Computed values

Boltzmann equation in r2SCAN+rVV10 predicts that As2Te3 (P21/c) (temperature: 300) has a mean lattice thermal conductivity at 300 K by the Boltzmann equation in r2SCAN of 1.14 W/(m K), a lattice thermal conductivity in its worst direction at 300 K by the Boltzmann equation in r2SCAN of 0.51 W/(m K), a ratio of the best direction's lattice thermal conductivity to the worst's at 300 K by the Boltzmann equation in r2SCAN of 3.39, a mean width of the phonons, as a share of their frequency, at 300 K by the Boltzmann equation in r2SCAN of 1.25 % and a share of the lattice thermal conductivity that is tunnelling between modes at 300 K by the Boltzmann equation in r2SCAN of 5.79 %. In the lab, As2Te3 (C2/m) shows a thermal conductivity of 2.5 W/(m K) (298 K).
Boltzmann equation in r2SCAN predicts that BiMnPtO5 (Pbam) (temperature: 300) (remark: without scattering by spins) has a mean lattice thermal conductivity at 300 K by the Boltzmann equation in r2SCAN of 3.88 W/(m K), a lattice thermal conductivity in its worst direction at 300 K by the Boltzmann equation in r2SCAN of 3.15 W/(m K) and a ratio of the best direction's lattice thermal conductivity to the worst's at 300 K by the Boltzmann equation in r2SCAN of 1.48.
Boltzmann equation in r2SCAN+rVV10 predicts that Nb2MoSiTe6 (Pnma) (temperature: 300) has a mean lattice thermal conductivity at 300 K by the Boltzmann equation in r2SCAN of 10.05 W/(m K), a lattice thermal conductivity in its worst direction at 300 K by the Boltzmann equation in r2SCAN of 1.52 W/(m K), a ratio of the lattice thermal conductivity in r2SCAN with dispersion forces at 300 K in the best direction to that in the worst of 10.1, a mean width of the phonons, as a share of their frequency, in r2SCAN with dispersion forces at 300 K of 0.7 % and a share of the lattice thermal conductivity that is tunnelling between modes at 300 K by the Boltzmann equation in r2SCAN of 1.00 %.
Boltzmann equation in r2SCAN predicts that ScSbO4 (I41md) (temperature: 300) has a mean lattice thermal conductivity at 300 K by the Boltzmann equation in r2SCAN of 19.63 W/(m K), a lattice thermal conductivity in its worst direction at 300 K by the Boltzmann equation in r2SCAN of 18.40 W/(m K), a ratio of the best direction's lattice thermal conductivity to the worst's at 300 K by the Boltzmann equation in r2SCAN of 1.20, a mean width of the phonons, as a share of their frequency, at 300 K by the Boltzmann equation in r2SCAN of 1.09 % and a share of the lattice thermal conductivity that is tunnelling between modes at 300 K by the Boltzmann equation in r2SCAN of 2.04 %.
Boltzmann equation in r2SCAN predicts that the radium lanthanum zinc telluride RaLa2ZnTe5 (I4/mcm) (temperature: 300) has a mean lattice thermal conductivity at 300 K by the Boltzmann equation in r2SCAN of 0.55 W/(m K), a lattice thermal conductivity in its worst direction at 300 K by the Boltzmann equation in r2SCAN of 0.51 W/(m K), a ratio of the best direction's lattice thermal conductivity to the worst's at 300 K by the Boltzmann equation in r2SCAN of 1.11, a mean width of the phonons, as a share of their frequency, at 300 K by the Boltzmann equation in r2SCAN of 4.47 % and a share of the lattice thermal conductivity that is tunnelling between modes at 300 K by the Boltzmann equation in r2SCAN of 28.24 %.
Boltzmann equation in r2SCAN predicts that ZnSi7P2 (I-4m2) (temperature: 300, grain: 20) has a mean lattice thermal conductivity at 300 K by the Boltzmann equation in r2SCAN of 39.66 W/(m K), a lattice thermal conductivity in its worst direction at 300 K by the Boltzmann equation in r2SCAN of 21.61 W/(m K), a ratio of the best direction's lattice thermal conductivity to the worst's at 300 K by the Boltzmann equation in r2SCAN of 2.25, a mean width of the phonons, as a share of their frequency, at 300 K by the Boltzmann equation in r2SCAN of 0.44 %, a share of the lattice thermal conductivity that is tunnelling between modes at 300 K by the Boltzmann equation in r2SCAN of 0.36 % and a mean lattice thermal conductivity in r2SCAN at 300 K in grains of 20 nm of 6.96 W/(m K).
Boltzmann equation in r2SCAN gives Ca2CrRe2O12 (C2/c) (temperature: 300) a mean lattice thermal conductivity at 300 K by the Boltzmann equation in r2SCAN of 1.08 W/(m K), a lattice thermal conductivity in its worst direction at 300 K by the Boltzmann equation in r2SCAN of 1.03 W/(m K), a ratio of the best direction's lattice thermal conductivity to the worst's at 300 K by the Boltzmann equation in r2SCAN of 1.12, a mean width of the phonons, as a share of their frequency, in r2SCAN at 300 K of 3.9 % and a share of the lattice thermal conductivity that is tunnelling between modes at 300 K by the Boltzmann equation in r2SCAN of 34.07 %.
Boltzmann equation in r2SCAN+rVV10 predicts that the scandium sulfide Sc3S4 (I4/mmm) (temperature: 300) (remark: without scattering by electrons; metallic, and in good metals electrons carry most of the heat; the lattice part leaves out scattering by electrons, so may be too high) has a mean lattice thermal conductivity at 300 K by the Boltzmann equation in r2SCAN of 16.43 W/(m K), a lattice thermal conductivity in its worst direction at 300 K by the Boltzmann equation in r2SCAN of 14.26 W/(m K) and a ratio of the best direction's lattice thermal conductivity to the worst's at 300 K by the Boltzmann equation in r2SCAN of 1.23.
Boltzmann equation in r2SCAN predicts that HfSiO4 (I41/amd) (temperature: 300) has a mean lattice thermal conductivity at 300 K by the Boltzmann equation in r2SCAN of 20.29 W/(m K), a lattice thermal conductivity in its worst direction at 300 K by the Boltzmann equation in r2SCAN of 19.35 W/(m K), a ratio of the best direction's lattice thermal conductivity to the worst's at 300 K by the Boltzmann equation in r2SCAN of 1.15, a mean width of the phonons, as a share of their frequency, at 300 K by the Boltzmann equation in r2SCAN of 1.00 % and a share of the lattice thermal conductivity that is tunnelling between modes at 300 K by the Boltzmann equation in r2SCAN of 2.00 %. Experimentally, it has a thermal conductivity of 11 W/(m K) (polycrystal, 295 K).
Boltzmann equation in r2SCAN gives YFe3IrAs12 (R-3) (temperature: 300) a mean lattice thermal conductivity at 300 K by the Boltzmann equation in r2SCAN of 1.41 W/(m K), a lattice thermal conductivity in its worst direction at 300 K by the Boltzmann equation in r2SCAN of 1.38 W/(m K), a ratio of the best direction's lattice thermal conductivity to the worst's at 300 K by the Boltzmann equation in r2SCAN of 1.06, a mean width of the phonons, as a share of their frequency, at 300 K by the Boltzmann equation in r2SCAN of 2.69 % and a share of the lattice thermal conductivity that is tunnelling between modes at 300 K by the Boltzmann equation in r2SCAN of 19.18 %.
Boltzmann equation in r2SCAN gives Be2SiO4 (I-42d) (temperature: 300) a mean lattice thermal conductivity at 300 K by the Boltzmann equation in r2SCAN of 85.21 W/(m K), a lattice thermal conductivity in its worst direction at 300 K by the Boltzmann equation in r2SCAN of 84.36 W/(m K), a ratio of the best direction's lattice thermal conductivity to the worst's at 300 K by the Boltzmann equation in r2SCAN of 1.02, a mean width of the phonons, as a share of their frequency, at 300 K by the Boltzmann equation in r2SCAN of 0.30 % and a share of the lattice thermal conductivity that is tunnelling between modes at 300 K by the Boltzmann equation in r2SCAN of 1.00 %.
Boltzmann equation in r2SCAN+rVV10 predicts that GaSiSe (R-3m) (temperature: 300) has a mean lattice thermal conductivity at 300 K by the Boltzmann equation in r2SCAN of 23.09 W/(m K), a lattice thermal conductivity in its worst direction at 300 K by the Boltzmann equation in r2SCAN of 2.06 W/(m K), a ratio of the lattice thermal conductivity in r2SCAN with dispersion forces at 300 K in the best direction to that in the worst of 16.3, a mean width of the phonons, as a share of their frequency, in r2SCAN with dispersion forces at 300 K of 0.6 % and a share of the lattice thermal conductivity that is tunnelling between modes at 300 K by the Boltzmann equation in r2SCAN of 0.00 %.
Boltzmann equation in r2SCAN gives ZrAuGa (F-43m) (temperature: 300) a mean lattice thermal conductivity at 300 K by the Boltzmann equation in r2SCAN of 15.56 W/(m K), a lattice thermal conductivity in its worst direction at 300 K by the Boltzmann equation in r2SCAN of 15.56 W/(m K), a ratio of the best direction's lattice thermal conductivity to the worst's at 300 K by the Boltzmann equation in r2SCAN of 1.00, a mean width of the phonons, as a share of their frequency, at 300 K by the Boltzmann equation in r2SCAN of 0.58 % and a share of the lattice thermal conductivity that is tunnelling between modes at 300 K by the Boltzmann equation in r2SCAN of 0.72 %.
Boltzmann equation in r2SCAN predicts that Li2CuSb (F-43m) (temperature: 300) has a mean lattice thermal conductivity at 300 K by the Boltzmann equation in r2SCAN of 3.90 W/(m K), a lattice thermal conductivity in its worst direction at 300 K by the Boltzmann equation in r2SCAN of 3.90 W/(m K), a ratio of the best direction's lattice thermal conductivity to the worst's at 300 K by the Boltzmann equation in r2SCAN of 1.00, a mean width of the phonons, as a share of their frequency, in r2SCAN at 300 K of 3.2 % and a share of the lattice thermal conductivity that is tunnelling between modes at 300 K by the Boltzmann equation in r2SCAN of 6.08 %.
Boltzmann equation in r2SCAN+rVV10 predicts that Be3TeSe2 (P31) (temperature: 300) has a mean lattice thermal conductivity at 300 K by the Boltzmann equation in r2SCAN of 36.90 W/(m K), a lattice thermal conductivity in r2SCAN with dispersion forces at 300 K in the worst direction of 36.6 W/(m K), a ratio of the best direction's lattice thermal conductivity to the worst's at 300 K by the Boltzmann equation in r2SCAN of 1.01, a mean width of the phonons, as a share of their frequency, at 300 K by the Boltzmann equation in r2SCAN of 0.25 % and a share of the lattice thermal conductivity that is tunnelling between modes at 300 K by the Boltzmann equation in r2SCAN of 0.47 %.
Boltzmann equation in r2SCAN predicts that Tl2AgAl3Si3O12 (Cc) (temperature: 300) has a mean lattice thermal conductivity at 300 K by the Boltzmann equation in r2SCAN of 1.05 W/(m K), a lattice thermal conductivity in its worst direction at 300 K by the Boltzmann equation in r2SCAN of 0.99 W/(m K), a ratio of the best direction's lattice thermal conductivity to the worst's at 300 K by the Boltzmann equation in r2SCAN of 1.12, a mean width of the phonons, as a share of their frequency, in r2SCAN at 300 K of 3.7 % and a share of the lattice thermal conductivity that is tunnelling between modes at 300 K by the Boltzmann equation in r2SCAN of 46.20 %.
Boltzmann equation in r2SCAN predicts that ordered Mg0.25Zn0.75Sb (P21) (temperature: 300) has a mean lattice thermal conductivity at 300 K by the Boltzmann equation in r2SCAN of 1.60 W/(m K), a lattice thermal conductivity in its worst direction at 300 K by the Boltzmann equation in r2SCAN of 1.52 W/(m K), a ratio of the best direction's lattice thermal conductivity to the worst's at 300 K by the Boltzmann equation in r2SCAN of 1.09, a mean width of the phonons, as a share of their frequency, at 300 K by the Boltzmann equation in r2SCAN of 3.86 % and a share of the lattice thermal conductivity that is tunnelling between modes at 300 K by the Boltzmann equation in r2SCAN of 9.35 %.
Boltzmann equation in r2SCAN+rVV10 predicts that the lithium thorium phosphide Li2ThP2 (P-3m1) (temperature: 300, grain: 50) has a mean lattice thermal conductivity at 300 K by the Boltzmann equation in r2SCAN of 8.37 W/(m K), a lattice thermal conductivity in its worst direction at 300 K by the Boltzmann equation in r2SCAN of 6.29 W/(m K), a ratio of the best direction's lattice thermal conductivity to the worst's at 300 K by the Boltzmann equation in r2SCAN of 1.50, a mean width of the phonons, as a share of their frequency, at 300 K by the Boltzmann equation in r2SCAN of 1.65 %, a share of the lattice thermal conductivity that is tunnelling between modes at 300 K by the Boltzmann equation in r2SCAN of 1.43 % and a mean lattice thermal conductivity in r2SCAN with dispersion forces at 300 K in grains of 50 nm of 3.6 W/(m K).
Boltzmann equation in r2SCAN+rVV10 gives tetradymite-type Bi2Te2Se (R-3m) (temperature: 300) a mean lattice thermal conductivity at 300 K by the Boltzmann equation in r2SCAN of 1.94 W/(m K), a lattice thermal conductivity in its worst direction at 300 K by the Boltzmann equation in r2SCAN of 0.71 W/(m K), a ratio of the best direction's lattice thermal conductivity to the worst's at 300 K by the Boltzmann equation in r2SCAN of 3.62, a mean width of the phonons, as a share of their frequency, at 300 K by the Boltzmann equation in r2SCAN of 2.98 % and a share of the lattice thermal conductivity that is tunnelling between modes at 300 K by the Boltzmann equation in r2SCAN of 5.43 %. Experimentally, it has a thermal conductivity of 0.013 W/(cm K), or 1.3 W/(m K) (300 K, lattice part, n-type).
Boltzmann equation in r2SCAN+rVV10 predicts that InAs (Pbam) (temperature: 300, grain: 50) has a mean lattice thermal conductivity at 300 K by the Boltzmann equation in r2SCAN of 9.14 W/(m K), a lattice thermal conductivity in its worst direction at 300 K by the Boltzmann equation in r2SCAN of 7.45 W/(m K), a ratio of the best direction's lattice thermal conductivity to the worst's at 300 K by the Boltzmann equation in r2SCAN of 1.58, a mean width of the phonons, as a share of their frequency, at 300 K by the Boltzmann equation in r2SCAN of 1.11 %, a share of the lattice thermal conductivity that is tunnelling between modes at 300 K by the Boltzmann equation in r2SCAN of 1.50 % and a mean lattice thermal conductivity in r2SCAN with dispersion forces at 300 K in grains of 50 nm of 3.3 W/(m K). Experimentally, InAs (F-43m) has a thermal conductivity of 30 W/(m K) (300 K).
Boltzmann equation in r2SCAN predicts that ZnAl2GeN4 (I-42m) (temperature: 300, grain: 20) has a mean lattice thermal conductivity at 300 K by the Boltzmann equation in r2SCAN of 79.14 W/(m K), a lattice thermal conductivity in its worst direction at 300 K by the Boltzmann equation in r2SCAN of 74.76 W/(m K), a ratio of the best direction's lattice thermal conductivity to the worst's at 300 K by the Boltzmann equation in r2SCAN of 1.09, a mean width of the phonons, as a share of their frequency, at 300 K by the Boltzmann equation in r2SCAN of 0.43 %, a share of the lattice thermal conductivity that is tunnelling between modes at 300 K by the Boltzmann equation in r2SCAN of 0.23 % and a mean lattice thermal conductivity in r2SCAN at 300 K in grains of 20 nm of 10.5 W/(m K).
Boltzmann equation in r2SCAN gives Ru2ZnIn4Sn intermetallic (P42/m) (temperature: 300) a mean lattice thermal conductivity at 300 K by the Boltzmann equation in r2SCAN of 3.49 W/(m K), a lattice thermal conductivity in its worst direction at 300 K by the Boltzmann equation in r2SCAN of 3.12 W/(m K), a ratio of the best direction's lattice thermal conductivity to the worst's at 300 K by the Boltzmann equation in r2SCAN of 1.18, a mean width of the phonons, as a share of their frequency, at 300 K by the Boltzmann equation in r2SCAN of 1.26 % and a share of the lattice thermal conductivity that is tunnelling between modes at 300 K by the Boltzmann equation in r2SCAN of 5.77 %.
Boltzmann equation in r2SCAN+rVV10 gives the zirconium iodide ZrI2 (P63/mmc) (temperature: 300) (remark: relaxed again to a volume 9% larger than its try's) a mean lattice thermal conductivity at 300 K by the Boltzmann equation in r2SCAN of 9.74 W/(m K), a lattice thermal conductivity in its worst direction at 300 K by the Boltzmann equation in r2SCAN of 1.42 W/(m K), a ratio of the best direction's lattice thermal conductivity to the worst's at 300 K by the Boltzmann equation in r2SCAN of 9.78, a mean width of the phonons, as a share of their frequency, at 300 K by the Boltzmann equation in r2SCAN of 0.63 % and a share of the lattice thermal conductivity that is tunnelling between modes at 300 K by the Boltzmann equation in r2SCAN of 0.20 %.
Boltzmann equation in r2SCAN gives CoBO3 (R-3c) (temperature: 300) a mean lattice thermal conductivity at 300 K by the Boltzmann equation in r2SCAN of 68.57 W/(m K), a lattice thermal conductivity in its worst direction at 300 K by the Boltzmann equation in r2SCAN of 64.60 W/(m K), a ratio of the best direction's lattice thermal conductivity to the worst's at 300 K by the Boltzmann equation in r2SCAN of 1.09, a mean width of the phonons, as a share of their frequency, at 300 K by the Boltzmann equation in r2SCAN of 0.50 % and a share of the lattice thermal conductivity that is tunnelling between modes at 300 K by the Boltzmann equation in r2SCAN of 0.00 %.
Boltzmann equation in r2SCAN predicts that NaHgCdInTe4 (I-4) (temperature: 300) has a mean lattice thermal conductivity at 300 K by the Boltzmann equation in r2SCAN of 0.62 W/(m K), a lattice thermal conductivity in its worst direction at 300 K by the Boltzmann equation in r2SCAN of 0.53 W/(m K), a ratio of the best direction's lattice thermal conductivity to the worst's at 300 K by the Boltzmann equation in r2SCAN of 1.26, a mean width of the phonons, as a share of their frequency, at 300 K by the Boltzmann equation in r2SCAN of 4.51 % and a share of the lattice thermal conductivity that is tunnelling between modes at 300 K by the Boltzmann equation in r2SCAN of 12.18 %.
Boltzmann equation in r2SCAN+D4 predicts that GaAlSi2Se2 (P-3m1) (temperature: 300) has a mean lattice thermal conductivity at 300 K by the Boltzmann equation in r2SCAN of 19.22 W/(m K), a lattice thermal conductivity in its worst direction at 300 K by the Boltzmann equation in r2SCAN of 0.94 W/(m K), a ratio of the lattice thermal conductivity in r2SCAN with dispersion forces at 300 K in the best direction to that in the worst of 30.2, a mean width of the phonons, as a share of their frequency, in r2SCAN with dispersion forces at 300 K of 0.5 % and a share of the lattice thermal conductivity that is tunnelling between modes at 300 K by the Boltzmann equation in r2SCAN of 0.33 %.
Boltzmann equation in r2SCAN gives GaAsO4 (Cmmm) (temperature: 300) a mean lattice thermal conductivity at 300 K by the Boltzmann equation in r2SCAN of 30.52 W/(m K), a lattice thermal conductivity in its worst direction at 300 K by the Boltzmann equation in r2SCAN of 13.54 W/(m K), a ratio of the best direction's lattice thermal conductivity to the worst's at 300 K by the Boltzmann equation in r2SCAN of 3.05, a mean width of the phonons, as a share of their frequency, at 300 K by the Boltzmann equation in r2SCAN of 1.13 % and a share of the lattice thermal conductivity that is tunnelling between modes at 300 K by the Boltzmann equation in r2SCAN of 0.90 %.
Boltzmann equation in r2SCAN predicts that RhAsSe (P213) (temperature: 300) has a mean lattice thermal conductivity at 300 K by the Boltzmann equation in r2SCAN of 26.61 W/(m K), a lattice thermal conductivity in its worst direction at 300 K by the Boltzmann equation in r2SCAN of 26.61 W/(m K), a ratio of the best direction's lattice thermal conductivity to the worst's at 300 K by the Boltzmann equation in r2SCAN of 1.00, a mean width of the phonons, as a share of their frequency, at 300 K by the Boltzmann equation in r2SCAN of 0.16 % and a share of the lattice thermal conductivity that is tunnelling between modes at 300 K by the Boltzmann equation in r2SCAN of 0.60 %.
Boltzmann equation in r2SCAN+rVV10 predicts that the zirconium tungsten oxide ZrW2O8 (C2/c) (temperature: 300) has a mean lattice thermal conductivity at 300 K by the Boltzmann equation in r2SCAN of 6.60 W/(m K), a lattice thermal conductivity in r2SCAN with dispersion forces at 300 K in the worst direction of 2.12 W/(m K), a ratio of the best direction's lattice thermal conductivity to the worst's at 300 K by the Boltzmann equation in r2SCAN of 4.84, a mean width of the phonons, as a share of their frequency, in r2SCAN with dispersion forces at 300 K of 1.6 % and a share of the lattice thermal conductivity that is tunnelling between modes at 300 K by the Boltzmann equation in r2SCAN of 5.00 %. In the lab, ZrW2O8 (P213) shows a thermal conductivity of 0.8 W/(m K) (298 K).
Boltzmann equation in r2SCAN predicts that Ca2LuO2N (I4/mmm) (temperature: 300, grain: 20) has a mean lattice thermal conductivity at 300 K by the Boltzmann equation in r2SCAN of 12.53 W/(m K), a lattice thermal conductivity in its worst direction at 300 K by the Boltzmann equation in r2SCAN of 8.19 W/(m K), a ratio of the best direction's lattice thermal conductivity to the worst's at 300 K by the Boltzmann equation in r2SCAN of 1.79, a mean width of the phonons, as a share of their frequency, at 300 K by the Boltzmann equation in r2SCAN of 1.70 %, a share of the lattice thermal conductivity that is tunnelling between modes at 300 K by the Boltzmann equation in r2SCAN of 2.00 % and a mean lattice thermal conductivity in r2SCAN at 300 K in grains of 20 nm of 4.6 W/(m K).
Boltzmann equation in r2SCAN predicts that Y8Pt8O27 (C2) (temperature: 300, grain: 50) has a mean lattice thermal conductivity at 300 K by the Boltzmann equation in r2SCAN of 14.45 W/(m K), a lattice thermal conductivity in its worst direction at 300 K by the Boltzmann equation in r2SCAN of 12.92 W/(m K), a ratio of the best direction's lattice thermal conductivity to the worst's at 300 K by the Boltzmann equation in r2SCAN of 1.19, a mean width of the phonons, as a share of their frequency, at 300 K by the Boltzmann equation in r2SCAN of 1.38 %, a share of the lattice thermal conductivity that is tunnelling between modes at 300 K by the Boltzmann equation in r2SCAN of 3.75 % and a mean lattice thermal conductivity in r2SCAN at 300 K in grains of 50 nm of 3.9 W/(m K).
Boltzmann equation in r2SCAN predicts that ordered Ga0.2Al0.8N (Imm2) (temperature: 300, grain: 20) has a mean lattice thermal conductivity at 300 K by the Boltzmann equation in r2SCAN of 111.50 W/(m K), a lattice thermal conductivity in its worst direction at 300 K by the Boltzmann equation in r2SCAN of 76.82 W/(m K), a ratio of the best direction's lattice thermal conductivity to the worst's at 300 K by the Boltzmann equation in r2SCAN of 1.91, a mean width of the phonons, as a share of their frequency, at 300 K by the Boltzmann equation in r2SCAN of 0.23 %, a share of the lattice thermal conductivity that is tunnelling between modes at 300 K by the Boltzmann equation in r2SCAN of 0.24 % and a mean lattice thermal conductivity in r2SCAN at 300 K in grains of 20 nm of 17.5 W/(m K).